How well do first-principles methods describe Sc2Co (I4/mcm)?

Lattice constant c
- calculated, PBE+D3: 5.546 Å
- calculated, r2SCAN+D3: 5.582 Å
- calculated, revPBE+D3: 5.511 Å
- calculated, r2SCAN0: 5.944 Å
- calculated, r2SCANh: 5.661 Å
- calculated, HSE06: 5.959 Å
- calculated, LDA: 5.488 Å
- calculated, optB86b-vdW: 5.584 Å
- calculated, PBE: 5.634 Å
- calculated, r2SCAN: 5.623 Å
- calculated, PBE0: 5.745 Å
- calculated, PBEsol: 5.547 Å
- calculated, HSE06+D3: 5.639 Å
- calculated, BLYP: 5.744 Å
- lab: 5.616 Å (CuAl2 type)
- lab: 5.618 Å (X-ray diffraction)

Lattice constant a
- calculated, PBE+D3: 6.213 Å
- calculated, r2SCAN: 6.277 Å
- calculated, revPBE: 6.352 Å
- calculated, r2SCAN+D3: 6.277 Å
- calculated, RPBE: 6.371 Å
- calculated, BEEF-vdW: 6.303 Å
- calculated, LAK: 6.502 Å
- calculated, PBE: 6.299 Å
- calculated, rev-vdW-DF2: 6.234 Å
- calculated, LDA: 6.119 Å
- calculated, PBEsol: 6.214 Å
- calculated, r2SCAN+D4: 6.302 Å
- calculated, HSE06: 6.385 Å
- calculated, PBE0: 6.405 Å
- lab: 6.377 Å (X-ray diffraction)
- lab: 6.375 Å (CuAl2 type)

Volume
- calculated, PBEsol: 17.85 Å³/atom
- calculated, MACE-MPA-0 (a learned potential that was trained on PBE), at its own relaxed structure and not DFT's: 18.18 Å³/atom
- calculated, HSE06: 18.51 Å³/atom
- calculated, LDA: 17.12 Å³/atom
- calculated, PBE: 18.63 Å³/atom
- calculated, PBE0: 19.64 Å³/atom
- calculated, CHGNet 0.3.0 (machine-learned potential): 18.56 Å³/atom
- calculated, SevenNet-0 (machine-learned potential): 18.69 Å³/atom
- calculated, r2SCANh: 19.36 Å³/atom
- calculated, revPBE: 19.08 Å³/atom
- calculated, PBE+D3: 17.84 Å³/atom
- calculated, vdW-DF2: 19.32 Å³/atom
- calculated, r2SCAN+rVV10: 18.53 Å³/atom
- calculated, SCAN+rVV10: 18.22 Å³/atom
- lab: 19.04 Å³/atom (diffraction)

Formation energy
- calculated, revTPSS: -0.205 eV/atom
- calculated, HSE06: -0.063 eV/atom
- calculated, PET-OMat-S (machine-learned potential): -0.255 eV/atom
- calculated, AM05: -0.234 eV/atom
- calculated, BEEF-vdW: -0.243 eV/atom
- calculated, LDA: -0.303 eV/atom
- calculated, r2SCANh: -0.1 eV/atom
- calculated, PBE: -0.256 eV/atom
- calculated, PBE0: -0.091 eV/atom
- calculated, r2SCAN: -0.134 eV/atom
- calculated, optB88-vdW: -0.312 eV/atom
- calculated, vdW-DF3-opt2: -0.287 eV/atom
- calculated, SevenNet-l3i5 (machine-learned potential): -0.289 eV/atom
- calculated, PBEsol: -0.258 eV/atom
- lab: -80.2 kJ/mol, or -0.277 eV per atom (formation enthalpy, give or take 0.02, by direct synthesis calorimetry)
- lab: -80.09 kJ/mol, or -0.2767 eV/atom (formation enthalpy, powder, direct synthesis calorimetry)